formula; symmetry; system; lab value; theory; remark; result
tetragonal TiFeCo2; P4/mmm; (110)-oriented surface; -; DFT-r2SCAN; -; specific surface energy 2.40 J m-2
LiSr2Mg2AlN4; P1; -; -; DFT-HSE06; -; calculated energy gap 2.92 eV
rhombohedral Pd3S8; R-3; -; -; r2SCAN+rVV10; -; "elongation of the Wulff polyhedron 1; flatness of the Wulff polyhedron 1.02; surface energy weighted by Wulff facet area fractions 0.50 J m-2; E_form (5 nm NP) -0.167 eV/atom"
hexagonal Zr5Mo2Si2C6; P6_3/mmc; (0001)-oriented surface; -; DFT-r2SCAN; -; specific surface energy 1.49 J m-2
monoclinic Hf2Zr4C4O3; P2_1/m; -; -; DFT-PBEsol; -; cell volume per atom 12.2 Å³/atom
Ni3SbAs; Amm2; -; -; DFT-r2SCAN; -; "crystal density 8.65 g/cc; E_compound − E_competing phases 71 meV per atom; cohesive energy 4.06 eV/atom; electronic DOS g(EF) 0.57 per eV per atom"
GaAlW3O12; P213; -; -; DFT-r2SCAN; -; "crystal density 4.89 g/cc; E_compound − E_competing phases 34 meV per atom; cohesive energy 6.18 eV/atom"
kieserite-type MgSeO4·H2O; C2/c; -; -; DFT-PBEsol; -; K0 49 GPa
monoclinic AuHf30SbC15TeBr28; Cm; (001)-oriented surface; -; DFT-r2SCAN; -; specific surface energy 0.01 J m-2
Ac2O2S; P-3m1; -; -; DFT-r2SCAN; -; cell volume per atom 22.1 Å³/atom
La2TbAu2As4; C2/m; -; -; r2SCAN, harmonic; -; "lowest zone-center optical phonon frequency from r2SCAN (imaginary modes shown as negative) 24 cm⁻¹; max. phonon frequency at q = 0 (r2SCAN, without NAC) 192 cm⁻¹; minimum r2SCAN phonon frequency at cell-doubling zone-boundary points (negative if imaginary) -9 cm⁻¹; max. imag. phonon freq. (r2SCAN, listed as negative, 0 if none) -9 cm⁻¹; r²SCAN maximum phonon frequency ω_max 217 cm⁻¹"
orthorhombic YFeAl2; Cmcm; (010)-oriented surface; -; DFT-r2SCAN; -; work function 2.82 eV
chalcopyrite BeSnAs2; -; (101)-oriented surface; -; DFT-r2SCAN; -; specific surface energy 0.83 J m-2
trigonal Ag; P-31m; -; Ag (Fm-3m): mean surface energy = 1.14 J/m²; r2SCAN+rVV10; with most of the surface rearranged; "surface energy weighted by Wulff facet area fractions 1.01 J m-2; Wulff area fraction of the main facet family 38 %; flatness of the Wulff polyhedron 1.23; elongation of the Wulff polyhedron 1; Wulff shape sphericity Ψ 0.93; E_form (5 nm NP) 0.216 eV/atom"
Y7ZnS5; Cmcm; -; -; DFT-r2SCAN; -; "surface energy of the most stable facet and termination 0.84 J m-2; work function of the most stable termination of the lowest-energy surface 2.77 eV"
tetragonal Mg2Ge3As2Te; P-4m2; -; -; r2SCAN+rVV10; -; formation energy from the elements -0.36 eV/atom
rhombohedral Eu2Pd6Si; R-3m; (0001)-oriented surface; -; DFT-r2SCAN; -; work function 4.41 eV
Ba2IF3; P4/nmm; -; -; DD-r2SCANH with spin-orbit coupling; -; calculated energy gap 6.45 eV
CsAg2PaTe4; C2/m; -; -; DFT-r2SCAN; -; calculated energy gap 0.63 eV
GdTaO4; P2/c; -; volume = 12.61 Å³/atom (diffraction); DFT-r2SCAN; -; cell volume per atom 12.6 Å³/atom
orthorhombic ScTaO4; Cmmm; -; -; DFT-HSE06; -; "calculated direct band gap 4.20 eV; calculated band-gap energy (incl. SOC) 4.21 eV"
orthorhombic Ti3W3Be4Si2; Amm2; (102)-oriented surface; -; DFT-r2SCAN; -; specific surface energy 3.04 J m-2
orthorhombic WNiPd; Pmmn; -; -; DFT-r2SCAN; -; cell volume per atom 13.5 Å³/atom
rhombohedral NiIr3Si3As; R3; spin polarization neglected; -; DFT-r2SCAN; -; calculated energy gap 0.00 eV
triclinic LiCa7Mg16F48; P1; -; -; r2SCAN0; -; formation energy from the elements -3.92 eV/atom
cubic ScPdSn; F-43m; -; -; DFT-r2SCAN; -; magnetic moment 0.00 μ_B/atom
rhombohedral BaHf2ZrN4; R-3m; -; -; DFT-r2SCAN; -; "crystal density 9.77 g/cc; cohesive energy 6.65 eV/atom; electronic DOS g(EF) 0.258 per eV per atom"
Ge34Sb5; P-1; -; -; r2SCAN+rVV10; -; magnetic moment 0.00 μ_B/atom
orthorhombic Tc4CoIr3; Amm2; -; -; DFT-r2SCAN; -; cell volume per atom 13.7 Å³/atom
CsRh3O6; C2/m; -; -; DFT-r2SCAN; -; formation energy from the elements -1.10 eV/atom
tetragonal Ca7LaW7SbO32; P-4; -; -; DFT-r2SCAN; -; formation energy from the elements -2.82 eV/atom
SrZr3C2N2; R-3m; (0001) surface; -; DFT-r2SCAN; -; NH3 adsorption energy ΔE_ads in the molecular state from r2SCAN -0.93 eV